Computed values

## SrPdAs in P-6m2
AM05 results
average Fermi velocity: 5.361 10⁵ m/s

## RuSrAs in P4/nmm
r2SCAN+D3(BJ) results
calculated band gap: 0.00 eV

## PtRu₂Zr₃ in P4/mmm
DFT-PBEsol results
ΔH_f: -0.71 eV/atom

## BaSrCdLaTe4 in P2/m
DFT (r2SCAN) results
ΔH_f: -1.54 eV/atom

## niobium diarsenide (NbAs₂) in C2/m, ε_biax = +2.4% in the (001) plane, all other strains zero
DFT (r2SCAN) results
total energy per atom referenced to zero strain: 19.66 meV/atom
avg. in-plane stress (+ = tension): 7.019 GPa

## Pt₄RhV₃ in Amm2, under an applied pressure of 12 GPa
PET-OMat-S (machine-learned potential) results
volume: 13.7 A^3/atom

## Zn₆NiMn in I4/mmm
r2SCAN+rVV10 results
average DOS within approximately ±0.4 eV of the Fermi level: 0.336 states/eV per atom
highest spin moment of any atom: 3.378 Bohr magnetons

## Lu₂NBi in P4/nmm, under an applied pressure of 8 GPa
PET-OMat-S (machine-learned potential) results
volume: 20.3 A^3/atom

## InAgGeS₄ in I4̄
MACE-MPA-0+D3(BJ) (machine-learned potential) results
remark: without LO-TO splitting
highest Γ-point phonon frequency: 375 cm^-1

## V₂AgScO₇ in C2, -0.8% [100] uniaxial strain
PET-OMat-S (machine-learned potential) results
total energy per atom referenced to zero strain: 0.234 meV/atom
σ_uniaxial (tensile > 0): -0.651 GPa

## In3As2Sb in P-3m1
PET-OMat-S (machine-learned potential) results
volume: 25.5 A^3/atom

## silver thioarsenate (Ag₃AsS₄) in I4̄2m
r2SCANh results
calculated band gap: 1.41 eV

## Cd₄Sb₂S in I4/mmm
DFT (r2SCAN) results
lattice constant a: 5.264 Å
c: 14.04 Å
ρ: 6.190 g/cm^3
average nearest-neighbour interatomic distance: 2.624 Å

## V3MnIr4 in Cmmm
DFT-PBEsol results
magnetic moment: 0.08 Bohr magnetons per atom

## SnMg₃Si₂O₈ in C2/m, under biaxial strain of +1% in the (100) plane
DFT (r2SCAN) results
hole effective mass (harmonic mean over directions): 2.408 m_e
total energy per atom referenced to zero strain: 1.401 meV/atom
avg. in-plane stress (+ = tension): 1.983 GPa

## GaScSi₂ in P3̄m1
N12 results
ΔH_f: -0.44 eV/atom

## Sn₂PbBaO₆ in Pmm2
HSE06@PBE results
calculated band gap: 2.64 eV

## MnGe₂O₅ in P1̄
TPSSh results
remark: not the ground state
magnetic moment: 0.62 Bohr magnetons per atom

## Mg₂Ba₂Sb₃ in C2/m
PET-OMat-S (machine-learned potential) results
lowest optical-branch frequency at the BZ center (negative for an imaginary mode): 43.63 cm^-1

## Cd₂PbK₂Te₄ in C2/m
hybrid DFT (HSE06) results
volume: 36.2 A^3/atom

## KAsSe₃ in Immm, fixed KAsS₃ cell
hybrid DFT (HSE06) results
calculated lowest direct bandgap: 0.680 eV

## IrFe₄Ti in F4̄3m, -1.2% [001] uniaxial strain
PBEsol+DMFT results
max. long-lived d moment (PM state): 1.098 Bohr magnetons
largest instantaneous d-electron local moment: 2.045 Bohr magnetons
mass enhancement factor: 2.491

## CsCdN3O6 in R3
DFT-PBEsol results
volume: 14.6 A^3/atom
expt.: volume 14.77 Å³/atom (diffraction)

## ordered Mg₀.₅Cd₀.₂₅Zn₀.₂₅Te in Cm
DFT (LDA) results
remark: doubtful: it includes the strain energy of another functional's geometry
ΔH_f: -0.59 eV/atom